First-principles data

sodium niobate (R3m, No. 160), +1.6% (0001) biaxial strain by r²SCAN => calculated smallest valence-to-conduction band gap at the same k-point 3.916 eV [experiment: unstrained NaNbO3 (Pbcm): smallest direct gap 4.45 eV (295 K, spectroscopic ellipsometry)]
zincblende mercury telluride by r²SCAN => calculated density 7.654 g cm⁻³, mean nearest-neighbour distance 2.849 Å, lattice constant a 6.579 Å, average of the 4 shortest interatomic distances from the Hg site 2.849 Å [experiment: density 8.17 g/cm³, a = 6.44 Å (sphalerite)]